First-principles data

TiTaC2 (space group P42/mmc) was studied in DFT-r2SCAN, where its formation energy equals -0.91 eV atom⁻¹.

Within DFT-r2SCAN, CuGa4Mg3 (space group P4/mmm) is found to have a formation energy of -0.09 eV atom⁻¹.

Within r²SCAN+rVV10, AgBiS2SeSn (space group P3m1) is found to have a formation energy of -0.35 eV atom⁻¹.

Ta9Ir8AuGa2Si7 (space group I-4m2) was studied in DFT-r2SCAN, where its formation energy equals -0.73 eV atom⁻¹.

defect chalcopyrite cadmium aluminum sulfide was studied in r²SCAN+rVV10, where its formation energy equals -1.15 eV atom⁻¹.

Within DFT-r2SCAN, Hg3O6V2 (space group P21/c) is found to have a formation energy of -1.71 eV atom⁻¹.

Mg2PdCu3 (space group P63/mmc) was studied in DFT-r2SCAN, where its formation energy equals -0.24 eV atom⁻¹.

Within rev-vdW-DF2, WMoSe4 (space group Pmma) is found to have a formation energy of -0.62 eV atom⁻¹.

Within DFT-r2SCAN, HfTiOs2 (space group Fm-3m) is found to have a formation energy of -0.74 eV atom⁻¹.

Within r²SCAN+D4, CCl2Zr2 (space group P-3m1) is found to have a formation energy of -1.78 eV atom⁻¹.

AsGe4In4P3Si4 (space group P21) was studied in r²SCAN+rVV10, where its formation energy equals -0.15 eV atom⁻¹.

Li2Mg2S3 (space group R-3m) was studied in r²SCAN+rVV10, where its formation energy equals -1.60 eV atom⁻¹.

ScC (scandium monocarbide) (space group C2/c) was studied in DFT-PBEsol, where its formation energy equals -0.50 eV atom⁻¹.

Ca3N4O3W2 (space group Cmc21) was studied in rev-vdW-DF2, where its formation energy equals -1.81 eV atom⁻¹.

Within r²SCAN+rVV10, CuIn5Se8 (space group P-42m) is found to have a formation energy of -0.63 eV atom⁻¹.

rhombohedral neodymium oxide fluoride was studied in r²SCAN+rVV10, where its formation energy equals -4.14 eV atom⁻¹. Measurements on it find a formation enthalpy of -4.152 eV/atom (powder, 298 K, oxide melt drop solution calorimetry).

Within DFT-r2SCAN, BaIr2Sn2 (space group P21/c) is found to have a formation energy of -0.48 eV atom⁻¹.

Within HSEsol, As4BeHgSi2 (space group I-4) is found to have a formation energy of -0.16 eV atom⁻¹.

TiSnO4 (space group Pmma) was studied in r²SCAN+U, where its formation energy equals -2.57 eV atom⁻¹.

2H-zinc monoselenide was studied in r²SCAN+rVV10, where its formation energy equals -0.82 eV atom⁻¹. As measured, ZnSe (F-43m) has a formation enthalpy of -160 kJ/mol (298 K, thermochemical tables).

Ag3O5Rb12 (space group P-3m1) was studied in r²SCAN+rVV10, where its formation energy equals -0.79 eV atom⁻¹.

LaAlO (space group P4/nmm) was studied in DFT-r2SCAN, where its formation energy equals -2.04 eV atom⁻¹.

Within DFT-r2SCAN, As2Sc4Se3 (space group C2/m) (no spin) is found to have a formation energy of -1.73 eV atom⁻¹.

Within DFT-r2SCAN, C3Mo4N3Ta2 (space group Pmm2) is found to have a formation energy of -0.64 eV atom⁻¹.